{"formula": "WRuPtPd", "sg": "Pmmm", "xc": "SCAN", "mean density of states in a window of roughly ±0.2 eV centred on EF [states/eV per atom]": 0.817, "mean carrier speed at the Fermi energy [10⁵ m/s]": 3.357}
{"formula": "hexagonal AlTi5C2", "sg": "#187", "xc": "OFR2", "mean density of states in a window of roughly ±0.2 eV centred on EF [states/eV per atom]": 0.453}
{"formula": "tetragonal Al2Mg2Sr", "sg": "#139", "xc": "r2SCAN", "mean density of states in a window of roughly ±0.2 eV centred on EF [states/eV per atom]": 0.454}
{"formula": "monoclinic In3AuBa2", "sg": "#8", "xc": "optB86b-vdW", "mean density of states in a window of roughly ±0.2 eV centred on EF [states/eV per atom]": 0.677}
{"formula": "trigonal AuZnBa2", "sg": "#156", "xc": "r2SCAN", "mean density of states in a window of roughly ±0.2 eV centred on EF [states/eV per atom]": 1.062, "directionally averaged bare plasma frequency [eV]": 2.722, "intraband plasma frequency ωp (E ∥ ab) [eV]": 2.598, "c-axis Drude plasma frequency [eV]": 2.953, "ρ0λ averaged over transport directions [10⁻¹⁶ Ω m²]": 21.16, "(ρλ)_ab [10⁻¹⁶ Ω m²]": 23.45}
{"formula": "AlB2-type YB2", "xc": "r²SCAN-L", "mean density of states in a window of roughly ±0.2 eV centred on EF [states/eV per atom]": 0.303, "mean carrier speed at the Fermi energy [10⁵ m/s]": 6.166}
{"formula": "CoPdGe2Si2", "sg": "R-3m", "xc": "PBEsol", "mean density of states in a window of roughly ±0.2 eV centred on EF [states/eV per atom]": 0.265, "Hill shear modulus [GPa]": 32.50, "polycrystalline Young's modulus (Hill) [GPa]": 90.51, "c11 [GPa]": 195.0, "c12 [GPa]": 102.1, "c13 [GPa]": 130.8}
{"formula": "In3Ge", "sg": "I4/mmm", "xc": "HSE06", "remark": "doubtful: it relaxed to a cell whose proportions differ from the given one's by over 8%", "mean density of states in a window of roughly ±0.2 eV centred on EF [states/eV per atom]": 0.431, "mean carrier speed at the Fermi energy [10⁵ m/s]": 10.04}
{"formula": "tetragonal NbScAs", "sg": "#129", "xc": "HSE06", "mean density of states in a window of roughly ±0.2 eV centred on EF [states/eV per atom]": 0.361}
{"formula": "tetragonal AuZr3", "sg": "#123", "xc": "LDA", "mean density of states in a window of roughly ±0.2 eV centred on EF [states/eV per atom]": 0.695, "mean carrier speed at the Fermi energy [10⁵ m/s]": 3.161}
{"formula": "trigonal Si3C", "sg": "#164", "xc": "vdW-DF2", "mean density of states in a window of roughly ±0.2 eV centred on EF [states/eV per atom]": 0.101}
{"formula": "tetragonal AlCuLa4", "sg": "#123", "xc": "BEEF-vdW", "remark": "doubtful", "mean density of states in a window of roughly ±0.2 eV centred on EF [states/eV per atom]": 1.405}
{"formula": "tetragonal InAuPd2", "sg": "#123", "xc": "HSE06", "mean density of states in a window of roughly ±0.2 eV centred on EF [states/eV per atom]": 0.143, "Hill shear modulus [GPa]": 56.02, "polycrystalline Young's modulus (Hill) [GPa]": 149.1, "c11 [GPa]": 201.3, "c12 [GPa]": 110.2, "c13 [GPa]": 125.7}
{"formula": "tetragonal CdRh5", "sg": "#123", "case": "-1.2% uniaxial strain along [110]", "xc": "HSE06", "mean density of states in a window of roughly ±0.2 eV centred on EF [states/eV per atom]": 0.844, "strain energy [meV per atom]": 1.553, "tension-positive uniaxial stress [GPa]": -2.900}
{"formula": "tetragonal AlZn3Ca", "sg": "#107", "case": "at 2 GPa", "xc": "LDA", "mean density of states in a window of roughly ±0.2 eV centred on EF [states/eV per atom]": 0.410}
{"formula": "Fe4Co5", "sg": "I4/mmm", "case": "on the lattice of Fe4Pd5", "xc": "rVV10", "mean density of states in a window of roughly ±0.2 eV centred on EF [states/eV per atom]": 0.951, "spin polarization near EF [%]": -64.92, "largest local magnetic moment (spin contribution) [μB]": 2.783}
{"formula": "trigonal Hg2Ag2LaMg", "sg": "#164", "xc": "HISS", "mean density of states in a window of roughly ±0.2 eV centred on EF [states/eV per atom]": 0.509, "c11 [GPa]": 103.2, "c12 [GPa]": 59.73, "c13 [GPa]": 43.94, "c33 [GPa]": 74.39, "c44 [GPa]": 0.51}
{"formula": "trigonal TiSi2S6", "sg": "#162", "xc": "PBEsol", "mean density of states in a window of roughly ±0.2 eV centred on EF [states/eV per atom]": 0.139, "Hill shear modulus [GPa]": 62.39, "polycrystalline Young's modulus (Hill) [GPa]": 157.1, "c11 [GPa]": 200.1, "c12 [GPa]": 75.70, "c13 [GPa]": 71.53}
{"formula": "orthorhombic AlPd2Mg2", "sg": "#71", "case": "+1.5% uniaxial strain along [001], other dimensions held", "xc": "AM05", "mean density of states in a window of roughly ±0.2 eV centred on EF [states/eV per atom]": 0.384}
{"formula": "rhombohedral Sn2AuSb", "sg": "#166", "case": "+3% biaxial strain in the (0001) plane, other dimensions held", "xc": "PBEsol", "mean density of states in a window of roughly ±0.2 eV centred on EF [states/eV per atom]": 0.498, "mean carrier speed at the Fermi energy [10⁵ m/s]": 8.858, "strain energy [meV per atom]": 18.57, "mean in-plane normal stress in the tension-positive convention [GPa]": 3.670}
{"formula": "tetragonal VZrTa2N4", "sg": "#99", "xc": "vdW-DF3-opt2", "remark": "not the ground state; doubtful", "mean density of states in a window of roughly ±0.2 eV centred on EF [states/eV per atom]": 0.541}
{"formula": "trigonal SnHf2S3Te3", "sg": "#156", "xc": "r²SCAN+rVV10", "mean density of states in a window of roughly ±0.2 eV centred on EF [states/eV per atom]": 0.206}
{"formula": "α-Ti", "sg": "#194", "case": "+2% uniaxial strain along [0001]", "xc": "AM05", "mean density of states in a window of roughly ±0.2 eV centred on EF [states/eV per atom]": 1.129, "mean carrier speed at the Fermi energy [10⁵ m/s]": 2.689, "directionally averaged bare plasma frequency [eV]": 3.791, "intraband plasma frequency ωp (E ∥ ab) [eV]": 3.690, "c-axis Drude plasma frequency [eV]": 3.985, "ρ0λ averaged over transport directions [10⁻¹⁶ Ω m²]": 11.86, "experiment": "unstrained Ti (P63/mmc): plasma energy = 2.52 eV (Drude fit by eye to infrared optical constants)"}
{"formula": "trigonal Fe2CaAs2", "sg": "#164", "xc": "LDA", "remark": "not the ground state", "mean density of states in a window of roughly ±0.2 eV centred on EF [states/eV per atom]": 0.861, "spin polarization near EF [%]": -41.41, "largest local magnetic moment (spin contribution) [μB]": 2.279, "experiment": "Fe2CaAs2 (orthorhombic, Fmmm): ordered moment = 0.81 μB (single crystal, for Fe, approximate, neutron diffraction)"}
{"formula": "cubic Pd3Ge", "sg": "#221", "case": "on the lattice of Pd3Sn", "xc": "r2SCAN", "mean density of states in a window of roughly ±0.2 eV centred on EF [states/eV per atom]": 0.348, "mean carrier speed at the Fermi energy [10⁵ m/s]": 2.222}
{"formula": "orthorhombic Hf3CO2", "sg": "#71", "case": "-1% biaxial strain in the (001) plane", "xc": "HISS+SOC", "mean density of states in a window of roughly ±0.2 eV centred on EF [states/eV per atom]": 0.204, "strain energy [meV per atom]": 3.492, "mean in-plane normal stress in the tension-positive convention [GPa]": -4.619}
{"formula": "tetragonal Ag2PdY3", "sg": "#123", "case": "on the lattice of Sc3PdAg2", "xc": "r²SCAN+D3(BJ)-ATM", "mean density of states in a window of roughly ±0.2 eV centred on EF [states/eV per atom]": 0.648}
{"formula": "tetragonal MnCsSe2", "sg": "#119", "xc": "vdW-DF-cx", "mean density of states in a window of roughly ±0.2 eV centred on EF [states/eV per atom]": 0.559, "mean carrier speed at the Fermi energy [10⁵ m/s]": 2.643, "spin polarization near EF [%]": 100, "largest local magnetic moment (spin contribution) [μB]": 3.778}
{"formula": "orthorhombic BaCaSiBi", "sg": "#47", "xc": "PBEsol", "mean density of states in a window of roughly ±0.2 eV centred on EF [states/eV per atom]": 0.484, "mean carrier speed at the Fermi energy [10⁵ m/s]": 7.282, "Hill shear modulus [GPa]": 21.91, "polycrystalline Young's modulus (Hill) [GPa]": 55.22, "Poisson's ratio from the Hill-averaged bulk and shear moduli": 0.260, "aggregate compressional wave velocity VP [km/s]": 3.410}
{"formula": "trigonal VZrSe2Te2", "sg": "#156", "xc": "r²SCAN+rVV10+SOC", "mean density of states in a window of roughly ±0.2 eV centred on EF [states/eV per atom]": 0.494, "largest local magnetic moment (spin contribution) [μB]": 1.620, "largest absolute orbital contribution to an atom's magnetic moment [μB]": 0.051}
{"formula": "trigonal NbTaSi2C4", "sg": "#156", "xc": "HSE06", "remark": "doubtful: the average over energy may be far from the value at the Fermi level itself, and can even change the other way", "mean density of states in a window of roughly ±0.2 eV centred on EF [states/eV per atom]": 0.223}
{"formula": "tetragonal ZnPd2MgLa", "sg": "#119", "xc": "AM05", "mean density of states in a window of roughly ±0.2 eV centred on EF [states/eV per atom]": 0.488}